Calculated properties

At the r2SCAN meta-GGA level, MoMn4Fe3 (R-3m, no. 166) shows a volume of 13.5 Å³ per atom.
According to r2SCAN meta-GGA, BaCoO3 (Pm-3m) has a volume of 12.0 Å³ per atom. As measured, BaCoO3 (P-6m2) has a volume of 13.11 Å³/atom (diffraction).
At the r²SCAN+rVV10 level, PtIrBr7 (C222) shows a volume of 30.4 Å³ per atom.
According to r²SCAN+U, FeVO4 (Cc, no. 9) has a volume of 10.4 Å³ per atom. Measurements on FeVO4 (Cmcm) find a volume of 11.86 Å³/atom (diffraction).
At the r2SCAN meta-GGA level, Ta2NbN5 (Cmcm, no. 63) shows a volume of 12.8 Å³ per atom.
At the r²SCAN+U level, Mo5O12 (Pbcn) shows a volume of 18.1 Å³ per atom.
At the r2SCAN meta-GGA level, GeRuO3 (Cm, no. 8) shows a volume of 10.1 Å³ per atom.
According to r²SCAN+U, Sr2YMnO5 (P21/m, no. 11) has a volume of 14.3 Å³ per atom.